DFT results

| compound | symmetry | functional | cell volume per atom [Å³/atom] | experimental value |
|---|---|---|---|---|
| FeZrB₄ | Cmmm | DFT-r2SCAN | 8.8 | - |
| Cu₅F₈ | C2/m | r2SCAN+U | 11.9 | - |
| C₁₂H₁₀Dy₂O₁₆ | P-1 | r2SCAN+rVV10 | 9.8 | volume 10.23 Å³/atom (293 K, diffraction) |
| C₄H₁₄I₆N₂Pb | P2₁/c | r2SCAN+rVV10 | 17.4 | volume 17.43 Å³/atom (173 K, diffraction) |
| GaRu₄Ti₃ | Pmmm | DFT-r2SCAN | 14.2 | - |
| Ag₅Na₃Cl₈ | R-3m | DFT-r2SCAN | 21.6 | - |
| Sn₅PbCl₁₂ | C2/m | r2SCAN+rVV10 | 29.4 | - |
| Zn₅Pd₄La₂ | Fmmm | DFT-r2SCAN | 18.9 | - |
| ReMoBiNaO₈ | I-4 | r2SCAN+U | 13.4 | - |
| Ag₃Pt | Pm-3m | DFT-r2SCAN | 16.6 | - |
| PtFr₂H₆ | Fm-3m | DFT-r2SCAN | 21.3 | - |
| CoRh6Ir | P4/mmm | DFT-r2SCAN | 13.5 | - |
| Cu2HfTeS2 | C2/m | DFT-r2SCAN | 22.4 | - |
| Rb3Y2ScO6 | C2/m | DFT-r2SCAN | 16.2 | - |
| K₂SnCl₄·H₂O | Pnma | DFT-r2SCAN | 22.8 | volume 22.12 Å³/atom (100 K, diffraction) |
| Y4Cu2AgAl | R-3m | DFT-r2SCAN | 22.4 | - |
| WSr₂N₃ | P-1 | DFT-r2SCAN | 17.3 | - |
| CeNiBeSi2 | I-4m2 | DFT-r2SCAN | 15.2 | - |
| U₄K₃O₁₂ | R-3m | r2SCAN+U | 16.4 | - |
| Ce₃Si₂S₈Br | C2/c | DFT-r2SCAN | 24.0 | volume 23.59 Å³/atom (diffraction) |
| UCr₂K₂S₆ | C2/m | DFT-r2SCAN | 24.0 | - |
| AlCsGeO₄ | Imm2 | DFT-r2SCAN | 17.2 | - |
| ZrZn11Al | C2/m | DFT-r2SCAN | 14.7 | - |
| Au₄Y₃La | R-3m | DFT-r2SCAN | 24.1 | - |
| AgBa₆N₂ | C2/m | r2SCAN+rVV10 | 41.7 | - |
| EuZnGeS4 | Fddd | DFT-r2SCAN | 22.8 | volume 23.04 Å³/atom (296 K, diffraction) |
| Au₂ZrY | Amm2 | DFT-r2SCAN | 22.0 | - |
| La2ThSe5 | Pnma | r2SCAN+rVV10 | 27.1 | - |
| MnH₂Se₂ | C2/m | r2SCAN+rVV10 | 18.6 | - |
| C₁₄H₁₅NO₂S | P-1 | r2SCAN+rVV10 | 9.2 | - |
| Sn₃IrSr₃ | C2/m | DFT-r2SCAN | 30.3 | - |
| InPt₉Mn₂ | P4/mmm | DFT-r2SCAN | 15.4 | - |